First-principles data

Formula; Symmetry; Case; Functional; Remark; Result; experiment
Na4Mn11O24; P1; -; r2SCAN+U; -; volume 11.1 Å³ per atom; -
V13O16; I-43m; -; a learned potential, on slabs that it relaxed and DFT didn't; -; "mean surface energy of the equilibrium shape, from slabs that a learned potential relaxed and DFT didn't 1.39 J/m²; share of the equilibrium shape on its main form of face, from slabs that a learned potential relaxed and DFT didn't 79 %; flatness of the equilibrium shape, from slabs that a learned potential relaxed and DFT didn't 1; elongation of the equilibrium shape, from slabs that a learned potential relaxed and DFT didn't 1; sphericity of the equilibrium shape, from slabs that a learned potential relaxed and DFT didn't 0.85"; -
Mg3InTe4; R-3m; -; r²SCAN; -; energy of formation -0.82 eV per atom; -
KZnScSeS2; Cmc2_1; phosphorus atom occupying a sulfur lattice site; the study of a defect (r2SCAN, against HSE06's band edges, with one trapped carrier's self-interaction removed); -; defect's formation energy in mid-gap, under the growth that favours it 0.53 eV; -
Re12B18H; P31m; spin polarisation off; r²SCAN; -; "density 13.80 g/cm³; cohesive energy 6.96 eV/atom; states at Fermi level 0.273 per eV per atom"; -
Ta2NbAu4; I4/mmm; -; r²SCAN; -; "shear modulus 62 GPa; Young's modulus 167 GPa"; -
ScFe3Si2(10-10); P6/mmm; -; r²SCAN; -; surface energy 2.17 J/m²; -
CsTa8Te12; P-1; -; vdW-DF-cx; -; surface energy of the lowest termination of the easiest face 0.12 J/m²; -
Ta4PtZn2; Cmmm; -; r²SCAN; -; energy of formation -0.28 eV per atom; -
TaVN2(10-12); P-6m2; -; r²SCAN; -; surface energy 3.14 J/m²; -
GaZr4N4(01-18); R3m; -; r²SCAN; -; surface energy 1.40 J/m²; -
Na2Mn2Si2O7; P2_1/c; -; r2SCAN+U; -; volume 12.8 Å³ per atom; volume 12.86 Å³/atom (diffraction)
V17Fe3Sb16; P2/m; spin polarisation off; r²SCAN; -; energy of formation -0.07 eV per atom; -
CaF2-type PtGa2(211); -; -; r²SCAN; -; surface energy 1.23 J/m²; -
Be2GaGeSiN5; C222; -; a fit to the RPA's screening (on r2SCAN's bands); -; inverse range of the screening 1.46 Å⁻¹; -
LiSr3NH4; I4/mcm; -; r²SCAN; -; "shear modulus 22 GPa; Young's modulus 56 GPa"; -
2H-silicon(11-20); -; -; r²SCAN; -; surface energy 1.45 J/m²; Si (Fd-3m): surface energy 1.23 J/m² ({111} implied)
Na2Mg7Sn2As8; P-4m2; -; r2SCAN+rVV10; -; "shear modulus 26 GPa; Young's modulus 66 GPa"; -
Ca4Ir2HgGe; I4/mcm; -; r²SCAN; -; net moment 0.00 μB per atom; -
V5W4S; Cmcm; -; r²SCAN; -; "mean surface energy of the equilibrium shape 2.16 J/m²; share of the equilibrium shape on its main form of face 49 %; flatness of the equilibrium shape 1.96; elongation of the equilibrium shape 1.04; sphericity of the equilibrium shape 0.83; formation energy of a 5 nm particle -0.009 eV per atom"; -
CuZnGeO4; C222_1; -; HSE06; -; volume 10.3 Å³ per atom; -
LiVO2(OH)2(100); C2/c; -; r2SCAN+rVV10; -; ionization potential 6.41 eV; -
Mn3TiN4; Pm-3m; -; r²SCAN; -; "largest atomic moment 3.36 μB; magnetisation 0.55 T; size of the spin polarisation at Fermi level 1 %; lead of parallel spins over the best other order -63 meV per magnetic atom"; -
ErCoSi; Pnma; -; r²SCAN; -; energy above competing phases 25 meV/atom; -
Ba6MgPd2W3O18; I4/mmm; -; r²SCAN; -; net moment 0.00 μB per atom; -
La23RuO24(O2)12; Pm; -; r²SCAN; the magnetic order is undecided; "largest atomic moment 2.97 μB; magnetisation 0.05 T; lead of parallel spins over the best other order 0.0 meV per magnetic atom"; -
K2NaZn4InF12; Imm2; -; HSE06; -; calculated band gap with spin-orbit coupling 4.83 eV; -
Mo2N (dimolybdenum nitride); P6_3/mmc; (10-12) surface; r²SCAN; -; surface energy 2.78 J/m²; -
Ti2TaN3; Immm; -; r²SCAN; -; net moment 0.00 μB per atom; -
AlSi2O5F(001); P-1; -; r2SCAN+rVV10; -; "semilocal ionisation energy 8.96 eV; semilocal electron affinity 2.07 eV"; -
RuOsTe4; P2_12_12_1; -; r2SCAN+rVV10; -; "shear modulus 86 GPa; Young's modulus 211 GPa"; -
ScTi3Ru6Si2(010); Immm; -; r²SCAN; -; surface energy 2.44 J/m²; -